First-principles data

In experiments on Ru (P63/mmc), the volume is 13.57 Å³/atom (diffraction). Ru was studied in revPBE, where its volume equals 13.9 Å³/atom.

Within PBE0, szomolnokite (FeSO₄·H₂O) (C2/c, no. 15) is found to have a calculated least direct gap of 5.16 eV.

In experiments on LiBa4Ta3O12 (P63mc), the volume is 13.91 Å³/atom (diffraction). Within BLYP, 8H hexagonal perovskite LiBa₄Ta₃O₁₂ is found to have a volume of 14.8 Å³/atom.

NaAlGe (P4/nmm, no. 129) was studied in r2SCAN0, where its Debye temperature equals 351 K.